We ran GLLB-SC on W3MoS4Se4 (space group No. 156) (remark: doubtful) and found that its electron effective mass m* is 0.59 m0.
When ordered WS1.5Te0.5 (space group No. 164) (P3m1 order with 5% unlike pairs) is calculated with LDA, the calculated VBM–CBM gap is 0.3 eV.
We ran PBEsol on L12 MgAg3 (space group No. 221) and found that its heat of formation is -0.2 eV/atom.
When silver carbonate (space group No. 11) (+3% biaxial strain in the (100) plane) is calculated with PET-OMAD-S+D3(BJ) (machine-learned potential), the V/N is 12 Å^3/atom. In the lab, unstrained Ag2CO3 (P21/m) shows a volume of 12.57 Å³/atom (diffraction).
When Ti2NbVO8 (space group No. 35) (at 3 GPa) is calculated with PBEsol, the N(E) within ~0.4 eV of EF is 0.391 states/eV per atom, the spin polarization near the Fermi level is 73.03 % and the max. atomic spin moment ms is 1.130 μ_B.
When willemite-II silicon nitride (space group No. 220) (+2.4% biaxial strain in the (111) plane, other dimensions held) is calculated with PBEsol (remark: doubtful), the hole conductivity effective mass (directional harmonic mean) is 1.242 m0 and the energy difference ΔE with respect to the unstrained lattice is 21.48 meV/atom.
When Pt2SSe2Te (space group No. 156) is calculated with LAK, the N(E) within ~0.2 eV of EF is 0.510 states/eV per atom.
We ran LAK on Co2In (space group No. 194) (at 16 GPa) and found that its magnetic moment per atom is 1.1 Bohr magnetons per atom.
We ran PET-OMAD-S (machine-learned potential) on AlB5P6 (space group No. 8) and found that its heat of formation is -0.3 eV/atom.
We ran LDA on Au5Bi (space group R32) and found that its N(E) within ~0.2 eV of EF is 0.256 states/eV per atom.
When ZnSe (space group P4/nmm) is calculated with GW (G₀W₀@LDA), the calculated VBM–CBM gap is 2.4 eV. As measured, ZnSe (cubic, F-43m) has a band gap of 2.67 eV (300 K).
We ran PBE on Li4SnSiP4 (space group Amm2) (at 12 GPa) and found that its calculated VBM–CBM gap is 0.0 eV.
We ran PET-MAD-S 1.6 (machine-learned potential) on LuPb2AsO6 (space group No. 123) (at 20 GPa) and found that its V/N is 12 Å^3/atom.
When As2TaNb3Ge4Sb2 (space group No. 107) is calculated with PBEsol, the N(E) within ~0.4 eV of EF is 0.275 states/eV per atom.
When rutile TiO2 (space group P42/mnm) (+0.5% biaxial strain in the (001) plane) is calculated with Buckingham (force field), the energy difference ΔE with respect to the unstrained lattice is 0.707 meV/atom and the ⟨σ∥⟩ (tension positive) is 2.225 GPa.
We ran CHGNet 0.3.0 (machine-learned potential) on InGaO3 (space group No. 8) (+1.6% uniaxial strain along [001]) and found that its energy difference ΔE with respect to the unstrained lattice is 1.069 meV/atom and its uniaxial stress (tension positive) is 1.442 GPa.
When GeSi3C3Sn (space group No. 8) is calculated with PBE+D3(BJ), the N(E) within ~0.2 eV of EF is 0.100 states/eV per atom.
We ran PBEsol on K2BiNbO6 (space group No. 225) (remark: doubtful) and found that its hole conductivity effective mass (directional harmonic mean) is 1.408 m0.
We ran rev-vdW-DF2 on WReSe2Te2 (space group No. 156) and found that its density ρ is 9.539 g/cc, its ⟨dNN⟩ is 2.603 angstrom, its a is 3.409 angstrom, its lattice parameter c is 13.55 angstrom and its average distance from the Re site to its 6 nearest neighbors is 2.630 angstrom.
When TaNbMo2Co8 (space group No. 156) (+2% uniaxial strain along [1-100]) is calculated with RPBE, the N(E) within ~0.4 eV of EF is 1.450 states/eV per atom, the spin polarization near the Fermi level is -10.47 % and the max. atomic spin moment ms is 0.974 μ_B.
We ran rev-vdW-DF2 on ordered InTe0.5Se0.5 (space group No. 123) (remark: doubtful: the k-mesh, or the interpolation on it, may be too coarse) and found that its N(E) within ~0.2 eV of EF is 0.506 states/eV per atom and its Fermi velocity averaged over the Fermi surface is 6.760 10⁵ m/s.
We ran r2SCAN on Ga6SbBi5 (space group No. 25) and found that its longest Bi–X distance (X = first-shell neighbor) is 2.755 angstrom.
We ran PBE+D3(BJ) on Rb2CaH2Cl2 (space group No. 123) (on the lattice of K2CaH2Cl2) and found that its electron effective mass m* is 0.87 m0.
When Ca2NH (space group P-3m1) (-3% uniaxial strain along [0001], other dimensions held) is calculated with GW (G₀W₀@PBE), the calculated direct gap Eg,dir is 2.473 eV.